Computed values

zinc-blende BSb, (110) facet, film 7.4 angstroms in thickness
functional: RPBE
calculated smallest direct gap: 1.110 eV

Ti4CN3 (#65), neutral O_i center, pure-element reservoirs, 32-atom supercell
functional: DFT-PBEsol
formation energy: 2.08 eV

Ge7Si5 (C2), Ga substituting for Si (next to 2 Ge and 2 Si), 20% Ga
functional: DFT-r2SCAN
lattice constant a: 12.48 Å
lattice constant b: 5.615 Å
lattice constant c: 7.889 Å
mean distance from the doped site to its 4 nearest neighbours: 2.421 Å
change in volume per atom: 1.405 %

ordered In0.4Ga0.6As (#160)
functional: PET-OMAD-S (machine-learned potential)
volume: 24.9 Å³ per atom

Sc2Sb2SeS3Te2, 2D sheet
functional: PET-MAD-S 1.6 (machine-learned potential)
energy of mixing from ScSbSe2Te and ScSbS2Te as such sheets: -20.19 meV/atom

M-type LuTaO4 (C2/c), neutral Ta vacancy, 24-atom cell, from the pure elements
functional: DFT-PBE
formation energy: 16.68 eV

PtSn4 (#68)
functional: DFT (LDA)
density of states within about 0.2 eV of the Fermi level: 0.336 states/eV per atom

HfNbS4 (#164), neutral V_S center (next to 3 Hf), calculated in a cell of 24 atoms
functional: r2SCAN+D3(BJ)
density of states within about 0.4 eV of the Fermi level: 0.496 states/eV per atom

vacancy-ordered double perovskite Cs2SnCl6 (Fm-3m)
functional: DFT-PBEsol
mean electronic relative permittivity: 2.975
long-wavelength refractive index (mean over directions): 1.725
birefringence (extraordinary less ordinary index): 0.000
experimental value: refractive index = 1.672 (cubic, at 589 nm)

ordered Ga0.25Al0.75N (#215), C_N center, 6.25% C substitution
functional: DFT-PBEsol
lattice constant a: 4.422 Å
mean distance from the doped site to its 4 nearest neighbours: 1.957 Å
change in volume per atom: 1.078 %

MoCoSi (F-43m), (110) surface, 3.9 Å film
functional: RPBE
density of states within about 0.2 eV of the Fermi level: 1.136 states/eV per atom
largest spin moment on one atom: 0.002 μB

ScZnAlO4 (#160)
functional: MACE-MPA-0 (machine-learned potential)
lowest optical phonon at the zone centre (negative if imaginary): 86.59 cm⁻¹

EuMnCoAs2 (I-4m2), (100) surface, 7.9 Å film
functional: DFT-PBEsol
mean distance to the nearest neighbour: 2.417 Å
distance between the film's outermost nuclei: 6.511 Å
shortest distance between two atoms: 2.229 Å

GeSi4C (#156), (11-20) facet, film 5.4 angstroms in thickness
functional: DFT-PBEsol
work function: 4.84 eV

NiFe, (110) film, about 9 Å thick ({100} on the underlying cubic axes), with Ru for the outermost Fe
functional: DFT (LDA)
remark: doubtful
density of states within about 0.2 eV of the Fermi level: 1.655 states/eV per atom

CaMgGe2Si2 (#160)
functional: DFT-PBEsol
bulk modulus: 61 GPa

HfSiO4 (#65), (010) facet, film 9.8 angstroms in thickness
functional: DFT-PBEsol
surface energy: 1.54 J/m²

TiNiAl4 (#38), (010) facet, film 5.9 angstroms in thickness
functional: DFT-PBEsol
surface energy: 1.70 J/m²

ordered GaTe0.5Se0.5 (#160), 2D sheet, 1L
functional: HSE06@PBE
calculated smallest direct gap: 1.927 eV
experimental value: GaTe0.5Se0.5 (alloy, monoclinic, C2/m): band gap = 1.8 eV (nanostructure, photoluminescence)

MgO (F-43m), (110) surface, 16.3 Å film
functional: rigid-ion Morse (force field)
surface energy: 1.28 J/m²
experimental value: MgO (Fm-3m): mean surface energy = 1.04 J/m² (powder, smoke particles, heat of solution)

Cu3In2AlO6 (#12)
functional: DFT-PBE
remark: without LO-TO splitting
highest zone-center phonon frequency: 664 cm⁻¹

α-Si3N4, Ga_Si center (site 1 of 2), 1 out of 12
functional: SCAN
remark: doubtful: the moment doesn't fit the electron count, so bands are partly filled on this k-mesh
net spin moment of the cell: 0.500 μB
largest spin moment on one atom: 0.124 μB

LaIrSi3 (I4mm), (100) surface, 8.6 Å film
functional: RPBE
density of states within about 0.2 eV of the Fermi level: 0.476 states/eV per atom

Ge3Si5 (Pm)
functional: GFN1-xTB (tight binding)
bulk modulus: 79 GPa